DFT results

* cubic chromium antimonide in F4̄3m, cubic, at 10 GPa: DFT (PBEsol) net magnetic moment μ 1.5 μ_B/atom
* Ba3ZrTi2O9 in Pmm2, +3.6% biaxial strain in the (001) plane, other dimensions held: r2SCAN meta-GGA strain energy Es 38.26 meV/atom, mean in-plane stress (negative in compression) 11.74 GPa
* wurtzite indium(III) phosphide in P6₃mc, hexagonal: mBJ directional harmonic mean hole mass ⟨1/mh*⟩⁻¹ 0.300 mₑ; vs measured: InP (P63mc): hole mass 0.81 m_e (nanostructure, along c, magneto-photoluminescence up to 29 T)
* h-BN-type magnesia: GW (G0W0@PBE) calculated band gap 5.8 eV; vs measured: MgO (rock salt, Fm-3m): band gap 7.83 eV
* cubic Ba₂O₆TiZr in Fm3̄m, cubic, (001) plane strained biaxially by +1.5%: DFT (PBEsol) (remark: doubtful) directional harmonic mean hole mass ⟨1/mh*⟩⁻¹ 1.218 mₑ
* rhombohedral CoFe₃Ni in R3m, rhombohedral: DFT (PBEsol) (remark: doubtful) net magnetic moment μ 1.7 μ_B/atom
* orthorhombic IPPbSr in Pmm2, orthorhombic, cell parameters taken from SrPbAsI: PBE+D3(BJ) (remark: doubtful: the gap is so narrow that the bands may be crossed or inverted) calculated band gap 0.1 eV
* rhombohedral zinc silicon nitride in R3m, rhombohedral, (0001) plane strained biaxially by -2%: CHGNet 0.3.0 (machine-learned potential) strain energy Es 8.703 meV/atom, mean in-plane stress (negative in compression) -7.468 GPa
* L10 TiGa in P4/mmm, at 3 GPa: r2SCAN+rVV10 density of states within about 0.2 eV of the Fermi energy 0.614 states/eV per atom, Fermi-surface average of vF 4.699 10⁵ m/s
* CsMgF3 in Pm-3m: DFT (PBEsol) incompressibility 72 GPa
* bcc indium: DFT (PBE) density 6.863 g/cm3, average nearest-neighbour interatomic distance 3.305 Å, lattice parameter along the a axis 3.816 Å, min. NN distance for In 3.305 Å; vs measured: In (phase not stated): density 7.28 g/cm³ (4.2 K)
* cubic C₃Ge₅ in P4̄3m, cubic, cell parameters taken from Si₅C₃: DFT (PBE) (remark: doubtful; without LO-TO splitting) highest Γ-point phonon frequency 700 cm^-1
* rhombohedral LiNaO₆Ta₂ in R32, rhombohedral: DFT (PBEsol) elastic constant C13 96.18 GPa, elastic constant C33 272.4 GPa, elastic constant C44 71.20 GPa, νH 0.260, polycrystalline longitudinal sound velocity 6.018 km/s, vt (polycrystal) 3.429 km/s
* Sn4S3Se in Imm2, on the lattice of Pb4S3Se: DFT-LDA (remark: doubtful) conduction-band effective mass 0.16 mₑ
* hexagonal MoSb in P6̄m2, hexagonal: DFT (PBE) E_f 0.3 eV/atom
* tetragonal Co₂FePd in I4/mmm, tetragonal, (001) plane strained biaxially by +1.2%: r2SCAN meta-GGA (001) out-of-plane strain -1.474 %
* orthorhombic aluminium phosphate in Pnma, orthorhombic: rSCAN (remark: doubtful: it includes the strain energy of another functional's geometry) E_f -2.9 eV/atom; vs measured: AlPO4 (hexagonal, P3121): formation enthalpy -1734 kJ/mol (298.15 K)
* monoclinic Co₂NiRuSi₈ in Cm, monoclinic: r2SCAN meta-GGA cell volume per atom 13 A^3/atom
* monoclinic GeN₄Si₂ in P2₁/m, monoclinic, (001) plane strained biaxially by -1%: HSE06@PBE calculated min. direct gap 5.192 eV
* tetragonal O₆PbSr₂Zr in P4/mmm, tetragonal, at 4.5 GPa: DFT (PBEsol) relative volume change -2.851 %
* rhombohedral Cd₂GeO₆Si in R3, rhombohedral, +2.4% uniaxial strain parallel to [0001]: r2SCAN meta-GGA average Poisson strain -0.461 %
* bcc Fe in Im-3m: DFT (PBEsol) density of states within about 0.2 eV of the Fermi energy 0.946 states/eV per atom, Fermi-surface average of vF 4.164 10⁵ m/s, spin polarisation near the Fermi level 44.95 %, Voigt–Reuss–Hill shear modulus 103.9 GPa, Hill-averaged Young's modulus 269.8 GPa, elastic constant C11 325.2 GPa; vs measured: shear modulus 78 GPa (polycrystal, 300 K), Young's modulus 211.4 GPa (293 K, soft), C11 226 GPa (α, 298 K)
* LaAgO3 in Pm-3m: DFT (PBEsol) energy relative to the R3̄c phase 176.2 meV/atom
* orthorhombic zirconium monosilicide in Cmmm, orthorhombic: DFT-LDA density of states within about 0.2 eV of the Fermi energy 0.483 states/eV per atom